At the AM05 level, InNi₂Ti in Fm-3m shows a calculated band gap of 0.00 eV.
At the r2SCAN+D4 level, ZnH₂CdO₂Cl₂ in P3m1 shows a calculated band gap of 3.28 eV.
According to SCAN+rVV10, ZrCu2Ga in Fm-3m (-2.25% uniaxial strain along [111]) has a calculated band gap of 0.00 eV.
At the DSH level, PNO in Cc (+3% biaxial strain in the (001) plane) shows a calculated band gap of 8.49 eV.
At the DFT (PBEsol) level, Ga₂BiLaO₆ in Imm2 (on the lattice of LaBiAl2O6) shows a calculated band gap of 2.80 eV.
At the hybrid DFT (HSE06) level, Cd₂BaS₃ in Immm shows a calculated band gap of 1.83 eV.
According to r2SCAN+SOC, Au in Fm-3m has a calculated band gap of 0.00 eV. When it is measured, the band gap is 0 eV (a metal, no gap).
At the GW (G0W0 from HSE06) level, RhAgRb₂H₆ in P-3m1 shows a calculated band gap of 4.60 eV.